| formula | symmetry | functional | V/N [Å3/atom] | experimental value |
|---|---|---|---|---|
| HgZn2S3 (mercury zinc sulfide) | Fdd2 | DFT (r2SCAN) | 21 | - |
| NaCa2C6S2 | R3m | DFT (r2SCAN) | 15 | - |
| BeZrO3 (beryllium zirconium oxide) | R-3c | DFT (r2SCAN) | 11 | - |
| ZrTiTe | Pnma | vdW-DF-cx | 20 | - |
| CsRb2TlNd4Te8 | C2/m | r²SCAN+rVV10 | 39 | - |
| BaGeAs2 | I-42d | DFT (r2SCAN) | 28 | - |
| Rb6Si8O19 | C2 | DFT (r2SCAN) | 21 | - |
| Ho6ReO12 (holmium rhenium oxide) | R-3 | DFT (r2SCAN) | 13 | - |
| Ag6Al7O12 | P-31m | DFT (r2SCAN) | 11 | - |
| Ni3In2Se (nickel indium selenide) | P-6m2 | r²SCAN+rVV10 | 16 | - |
| Ni2BeGa intermetallic | Fm-3m | DFT (r2SCAN) | 10 | - |
| BaC7 (barium carbide) | Cmmm | DFT (r2SCAN) | 12 | - |
| NiAs-type BeTe | P63/mmc | DFT (r2SCAN) | 19 | - |
| Ta4Be2C5 | P-3m1 | DFT (r2SCAN) | 10 | - |
| CuGe2P3 | Cc | DFT (r2SCAN) | 19 | - |
| Sn2Bi intermetallic | R-3m | DFT (r2SCAN) | 37 | - |
| Cd2ZnGa3As3S3 | Pmm2 | hybrid DFT (HSE06) | 23 | - |
| CuHg2AlTe4 | Pmn21 | DFT (r2SCAN) | 31 | - |
| TlBi2 intermetallic | P6/mmm | r²SCAN+rVV10 | 31 | - |
| α-AlO(OH) | - | DFT (r2SCAN) | 7 | volume 7.38 Å³/atom (diffraction) |
| Li6NiSc2O7 | P-1 | r²SCAN+rVV10 | 10 | - |
| Mg2InPN4 | Pmn21 | hybrid DFT (HSE06) | 12 | - |
| NaLiV2Mo2O12 | Cm | r²SCAN+rVV10 | 12 | - |
| Ba4O3 (barium oxide) | P63/mmc | r²SCAN+rVV10 | 25 | - |